Simulation summary

Crystal, Symmetry, System, Functional, Remark, Result, experiment
Sc2AlC2, I4/mmm, -, r2SCAN, -, ρλ along the c-axis 10.48 10⁻¹⁶ Ω m², -
CaPbTe2, P4/mmm, -, PET-OMAD-S (machine-learned potential), -, GH 21.75 GPa; isotropic Young's modulus in the Voigt–Reuss–Hill (VRH) scheme 55.45 GPa; max. Γ phonon freq. (computed cell) 149.9 cm-1; mixing energy relative to CaTe and PbTe in the Fm-3m structure 11.21 meV/atom; polycrystalline Poisson's ratio ν (Hill average) 0.275; longitudinal sound speed in the polycrystalline material 3.303 km/s, -
Nb2CAs, P6_3/mmc, constrained to the Nb2CSn lattice, r2SCAN, -, theoretical VBM–CBM gap 0.00 eV, "unstrained Nb2CAs (P63/mmc): band gap 0 eV (a metal, no gap)"
SnSi3, P3m1, -, PET-OMAD-S (machine-learned potential), -, "elastic stiffness c44 30.33 GPa; polycrystalline Poisson's ratio ν (Hill average) 0.279; theoretical Vickers hardness (Hv, empirical model) 5.457 GPa; longitudinal sound speed in the polycrystalline material 5.706 km/s; transverse wave speed cT in a polycrystalline solid 3.158 km/s; Debye temperature ΘD from the average sound velocity 367.0 K", -
rocksalt barium sulfide, Fm-3m, biaxially strained by -0.75% in the (111) plane, revPBE, -, theoretical VBM–CBM gap 2.32 eV, unstrained BaS (Fm-3m): band gap 4.0 eV
macedonite (lead titanate), -, under 5 GPa, PBEsol, -, softest optical mode frequency at q = 0 (negative if unstable) 63.16 cm-1; directionally averaged lattice thermal conductivity κL at 300 K 4.427 W m-1 K-1; lattice thermal conductivity κ⊥ (normal to c) at 300 K 5.124 W m-1 K-1; lattice thermal conductivity in the c direction at 300 K 3.032 W m-1 K-1; directionally averaged lattice thermal conductivity at 300 K without isotope scattering 4.439 W m-1 K-1, PbTiO3 (P4mm) at ambient pressure: thermal conductivity 2 W/(m K) (single crystal)
3C-silicon carbide, -, -, PBEsol, -, B0 221 GPa, "bulk modulus 225 GPa (β (3C), 298 K, from elastic constants)"
Ti2AlCu, P4mm, -, PBE, doubtful: it includes the strain energy of another functional's geometry, formation enthalpy -0.22 eV per atom, -
AlB2-type hafnium diboride, -, uniaxial strain ε = -0.8% along [0001], PET-OMAD-S (machine-learned potential), -, V/N 9.7 Å³ per atom, unstrained HfB2 (P6/mmm): volume 9.90 Å³/atom (diffraction)
cubic magnesium stannide, -, -, PBEsol, -, lattice parameter along the a axis 6.746 angstrom; density 3.620 g cm⁻³; ⟨dNN⟩ 2.921 angstrom; shortest Sn–neighbor distance in the first coordination shell 2.921 angstrom; maximum first-shell Sn–neighbour separation r_max 2.921 angstrom, "a = 6.75 Å (antifluorite), density 3.59 g/cm³ (300 K, X-ray)"
WC-type niobium nitride, -, under 1.5 GPa, AM05, -, mean density of states in a window of roughly ±0.2 eV centred on EF 0.119 states/eV per atom; intraband plasma frequency ωp (isotropic average) 1.689 eV; in-plane Drude plasma frequency 1.805 eV; ⟨ρλ⟩ (orientational average) 55.52 10⁻¹⁶ Ω m²; basal-plane resistivity scaling figure of merit (ρ0λ) 49.55 10⁻¹⁶ Ω m²; ρλ along the c-axis 73.19 10⁻¹⁶ Ω m², "NbN (Fm-3m): plasma energy 10.6 eV (film, ellipsometry), plasma energy 7.17 eV (film, 295 K, Drude-Lorentz fit to published optical spectra)"
orthorhombic osmium diboride, Pmmn, -, r²SCAN+rVV10, doubtful: it includes the strain energy of another functional's geometry, formation enthalpy -0.22 eV per atom, -